Computed values

DFT (r2SCAN) run on tetragonal Sr3Zr2O7 (I4/mmm, no. 139) finished: rate of change of the band gap with pressure = 12.6 meV/GPa, calculated derivative of the band gap with respect to ln V = -1.76 eV, calculated direct-gap volume deformation potential a_V = -0.47 eV, bulk modulus (K) = 140 GPa
r²SCAN+rVV10 run on monoclinic K2InAs2 (C2/m, no. 12) finished: V_zz at the In nucleus = -3.20 ×10²¹ V/m², electric field gradient asymmetry η at the indium nucleus = 0.91, In NQCC (absolute value) = 59.7 MHz, position of the highest-frequency peak in the indium NQR spectrum = 9.24 MHz
r²SCAN+rVV10 run on monoclinic Tl2U2HfSe6 (C2/m, no. 12) finished: electron effective mass along b = 0.21 m0, electron effective mass along [100] = 0.46 m0, out-of-plane (⊥ ab) electron effective mass m* = 3.8 m0
r²SCAN+rVV10 run on orthorhombic Fr3InBi2 (Ibam, no. 72) finished: hull distance = 20 meV atom⁻¹, ρ = 6.59 g/cm³, formation enthalpy with spin-orbit coupling = -0.489 eV/atom
DFT (r2SCAN) run on orthorhombic Fe3Pt5 (Ibam, no. 72) finished: Fe–Pt nearest-neighbor distance = 2.60 Å
r²SCAN + SOC run on orthorhombic NiRhVS4 (Imma, no. 74) finished: μ_orb of Ni (spins ∥ a) = 0.058 μB, μ_orb of V (spins ∥ a) = -0.030 μB, local orbital moment on Ni for spin quantisation along the c axis = 0.073 μB, local orbital moment on V for spin quantisation along the c axis = -0.020 μB
DFT (r2SCAN) run on Ag2Rh3O8 (C2/m) finished: Ag 4d orbital occupancy per atom = 9.6, normalized first moment of the occupied Ag 4d projected density of states about E_F = -2.62 eV, Rh 4d orbital occupancy per atom = 6.9, normalized first moment of the occupied Rh 4d projected density of states about E_F = -3.49 eV, O 2p orbital occupancy per atom = 4.8, normalized first moment of the occupied O 2p projected density of states about E_F = -4.04 eV
DFT (r2SCAN) run on tetragonal Sr2LaZn2 (P4/mbm, no. 127) finished: unscreened free-carrier plasma energy ħω_p = 2.91 eV, lowest unscreened intraband plasma energy over electric-field directions = 2.48 eV, energy of the lowest plasmon mode = 9.97 eV, LSPR quality factor −ε′/ε″ (λ = 633 nm) = 0.50, solar absorptance α_s (opaque) = 39 %, fraction of daylight transmitted by a 10-nm-thick film = 38 %
DFT (r2SCAN) run on monoclinic Sr6ZnIn3 (P21/m, no. 11) finished: ρλ along the worst axis = 124 ×10⁻¹⁶ Ω m²
r²SCAN+rVV10 run on C18H14ClNO3 (P21) finished: electron effective mass along b = 13 m0
DFT (r2SCAN) run on trigonal Ca3Cu2Zn2P4 (P-3m1, no. 164) finished: volume = 18.6 Å^3/atom [observed: volume 18.71 Å³/atom (diffraction)]
r²SCAN+rVV10 run on C12H12CoN8 (P21/c) finished: enthalpy of formation = 0.05 eV/atom